First-principles data

crystal  symmetry  system  functional  remark  result  experiment
K2PdSe2  Immm  -  PET-OMAD-S (machine-learned potential)  -  V/N 26.3 Å³/atom  -
body-centered tetragonal In  -  +3% biaxial strain in the (100) plane, other dimensions held  r²SCAN  -  average distance from each atom to its closest neighbor 3.214 Å; distance from indium to the closest atom in its first coordination shell 3.214 Å; first-shell In bond distance (max.) 3.489 Å  -
RhCuTe4  P2/m  +1.6% uniaxial strain along [100]  r²SCAN  -  density of states N(E) averaged over approximately EF ± 0.2 eV 0.286 states/eV per atom; energy relative to the unstrained structure 0.915 meV/atom; uniaxial stress (tension positive) 0.765 GPa  -
Hf2MoPd  P4/mmm  -  r²SCAN  -  unit-cell edge length a 3.323 Å; cell length c 6.543 Å; density ρ 12.85 g/cc; average distance from each atom to its closest neighbor 2.847 Å  -
TaW5  Cmmm  at 6 GPa  vdW-DF3-opt1  -  density of states N(E) averaged over approximately EF ± 0.2 eV 0.389 states/eV per atom  -
Cs2Se2O5  P1  -  GGA-PBEsol  -  ε(0) 5.6  -
ordered In0.5Ga0.5P0.5Sb0.5  Pmm2  +2% biaxial strain in the (100) plane  GGA-PBEsol  without LO-TO splitting  ω_max(Γ) 291 1/cm  -
RbInS2  I-4m2  -  DFT-LDA  -  V/N 25.8 Å³/atom  RbInS2 (C2/c): volume 29.33 Å³/atom (diffraction)
ZnSiO3  R3c  -  HSE  -  frequency of the lowest Γ-point optical mode (negative values denote imaginary frequencies) 111.2 1/cm  -
IrAl5  Pmmm  +2.4% biaxial strain in the (010) plane, other dimensions held  MS2  -  density of states N(E) averaged over approximately EF ± 0.2 eV 0.365 states/eV per atom  -
MnCo  Pmma  -  PBEsol+DMFT  -  largest local d moment surviving at long times in the paramagnet 0.435 Bohr magnetons; largest equal-time local magnetic moment of any d shell 2.101 Bohr magnetons; quasi-particle mass in units of the bare band mass 1.552  -
BaTiN2  I-42d  at 10 GPa  r²SCAN  -  computed minimum direct energy gap 2.265 eV  -
Al2NP  P-4m2  -2.4% uniaxial strain along [100]  r²SCAN  -  V/N 14.6 Å³/atom  -
Ca6SeSTe4  C2/m  -  optB86b-vdW  doubtful: it includes the strain energy of another functional's geometry  formation energy per atom -1.86 eV/atom  -
TiMnTe4  P-3m1  at 0.5 GPa  r2SCAN+rVV10  -  volume strain εV -1.685 %  -
HfCdNAs  R-3m  -  r²SCAN  -  formation energy per atom -0.89 eV/atom  -